Computed values

PBEsol gives pyrite-type zinc dioxide (+2% axial strain in the [110] direction) an average volume per atom of 10 Å³ per atom.
DD-RSH-CAM gives BrIrTe (P3m1) a calculated minimum direct band gap of 2.337 eV.
PBEsol predicts that Au3CuNi8 (P-6m2) (at 1.5 GPa) has a relative volume variation of -0.756 %.
PBEsol gives AlB2-type hafnium diboride (P6/mmm) an average volume per atom of 10 Å³ per atom. Experiment gives it a volume of 9.90 Å³/atom (diffraction).
r2SCAN gives AlO3Ti (Pnma) (+3% equibiaxial strain in (001)) a R(589 nm) of 9.969 %, a RI at 589 nm of 1.921, a k at 589 nm of 0.055, a RI at 193 nm of 2.342 and a k at 193 nm of 1.286.
PET-OMat-S (machine-learned potential) predicts that V6RuCo (Pm-3) (-0.5% uniaxial strain along [001]) has an average volume per atom of 13 Å³ per atom.
HSE06 predicts that OSe3Te (P1) has a calculated bandgap energy of 1.7 eV.
rVV10 predicts that C5H4N2Se2 (P21/m) has an E_f of 0.1 eV per atom.
HSE06 predicts that H7KMn2 (Cmmm) has a net magnetization of 0.8 Bohr magnetons per atom.
HISS predicts that CdGa2Sc2 (P4/mbm) has a bulk elastic modulus of 83 GPa.
r2SCAN+D3(BJ) gives C10H14O4Pt (P-1) (at 2 GPa) (remark: doubtful: two programs disagree under rVV10) a conduction-band effective mass of 2.22 m_0.
PET-OMat-S (machine-learned potential) predicts that CsI5Zn2 (C2) (remark: without LO-TO splitting) has a highest phonon wavenumber at q = 0 (without LO–TO splitting) of 197 cm-1.
BLYP gives Li2VF6 (P-31m) an average volume per atom of 11 Å³ per atom.
PBEsol gives CoMn2Si3 (Cmmm) (+4.5% axial strain in the [100] direction) a net magnetization of 0.0 Bohr magnetons per atom.
PBEsol gives potassium chromate(V) (I-42m) a net magnetization of 0.1 Bohr magnetons per atom.
HISS gives C16H24B2P2 (P-1) (at 0.5 GPa) (remark: doubtful) a hole effective mass m_h* harmonically averaged over directions of 2.072 m_0.
HSE06 predicts that InBi (P4/nmm) (+1.6% biaxial strain in the (110) plane) (remark: doubtful: the k-mesh, or the interpolation on it, may be too coarse) has a density of states within about 0.2 eV of the Fermi energy of 0.118 states/eV per atom.
OFR2 gives Co3FeNi4 (Immm) a density of states within about 0.2 eV of the Fermi energy of 0.984 states/eV per atom, a spin polarisation near the Fermi level of -71.55 % and a largest local magnetic moment (spin contribution) of 2.735 Bohr magnetons.
PBEsol+SOC predicts that gadolinium oxytelluride (I4/mmm) has a largest local magnetic moment (spin contribution) of 6.730 Bohr magnetons and a largest absolute orbital contribution to an atom's magnetic moment of 0.027 Bohr magnetons.
PET-OMat-S (machine-learned potential) predicts that Cu2PdSn4 (R-3m) has an E_f of -0.1 eV per atom.
PBEsol predicts that BeGeLiNaSe4 (I-4) (+1% axial strain in the [001] direction) has an average volume per atom of 23 Å³ per atom.
r2SCAN gives Hf2Ni2Pd2Sb4Ti (Pm) an average volume per atom of 19 Å³ per atom.
revTPSS gives InMo (P4/nmm) (remark: doubtful) an average Fermi velocity of 4.922 10⁵ m/s.
PBEsol gives Ge2Mg (R-3m) a unit-cell parameter a of 3.909 Å, a lattice parameter c of 14.03 Å, a density of 4.551 g/cm³ and an average nearest-neighbor distance of 2.648 Å.